Calculated properties

compound, symmetry, system, method, result, measured
Pb2SnSeTe2, "P-3m1, trigonal", -, PBE, unit cell dimension a 4.524 Å; c-axis length 11.10 Å; D_calc 7.322 g/cm³; average nearest-neighbor distance ⟨dNN⟩ 3.165 Å; minimum interatomic distance 3.131 Å, -
Co2AlSi2, "P-3m1, trigonal", "Al-site Ga, 1 in 6", PBE, "unit cell dimension a 3.931 Å; c-axis length 4.631 Å; doped-site bond distance d_avg, averaged over the 6 nearest neighbours 2.389 Å; relative change in mean atomic volume 0.205 %", -
W4S7Se, "P3m1, trigonal", -, PBE+D3(BJ), unit cell dimension a 3.169 Å; c-axis length 24.44 Å, -
Fe2Co3Cu3, P4mm, "Zn substituting for Cu (next to 4 Co, 4 Cu and 4 Fe), 16.7% Zn", PBEsol, "unit cell dimension a 3.589 Å; c-axis length 6.872 Å; doped-site bond distance d_avg, averaged over the 12 nearest neighbours 2.515 Å; relative change in mean atomic volume 0.794 %", -
α-GeTe, R3m, -, PBE, unit cell dimension a 4.218 Å; c-axis length 10.87 Å, "a = 4.164, c = 10.69 Å (rhombohedral, 298 K, hexagonal axes)"
Co2NiSi6, "I4/mmm, tetragonal", -, PBEsol, unit cell dimension a 3.766 Å; c-axis length 15.98 Å; D_calc 5.056 g/cm³; average nearest-neighbor distance ⟨dNN⟩ 2.293 Å; minimum interatomic distance 2.281 Å, -
tetragonal GeO2, -, "Ge-site Al, 1 in 8", PBEsol, "unit cell dimension a 4.426 Å; c-axis length 2.880 Å; doped-site bond distance d_avg, averaged over the 6 nearest neighbours 1.897 Å; relative change in mean atomic volume -0.235 %", -
TaW2N3, "R32, rhombohedral", "Ta-site Bi, under +2% of biaxial strain in the (0001) plane, 1 in 4", PBEsol, "unit cell dimension a 5.082 Å; c-axis length 8.750 Å; doped-site bond distance d_avg, averaged over the 6 nearest neighbours 2.422 Å; relative change in mean atomic volume 3.060 %", -
double perovskite NaBa2ReO6, -, -, PBEsol, unit cell dimension a 8.291 Å; D_calc 6.757 g/cm³; average nearest-neighbor distance ⟨dNN⟩ 2.136 Å; mean interatomic distance between barium and its 12 nearest neighbouring atoms 2.937 Å, "a = 8.297 Å (single crystal, single-crystal diffraction)"
SnGeS4, -, sheet, PBEsol, unit cell dimension a 3.519 Å; lattice constant b 6.114 Å; average nearest-neighbor distance ⟨dNN⟩ 2.446 Å; thickness between the outermost atoms 2.901 Å; mean interatomic distance between sulfur and its 3 nearest neighbouring atoms 2.489 Å, -
Zn2Ga3AlO8, "R-3m, rhombohedral", -, PBEsol, unit cell dimension a 5.877 Å; c-axis length 14.28 Å, -
TiTaSi4, "Amm2, orthorhombic", "Si-site Ge (site 4 of 4), 8.33% Ge", r²SCAN, "unit cell dimension a 3.583 Å; lattice constant b 3.545 Å; c-axis length 13.81 Å; doped-site bond distance d_avg, averaged over the 8 nearest neighbours 2.616 Å; relative change in mean atomic volume 1.146 %", -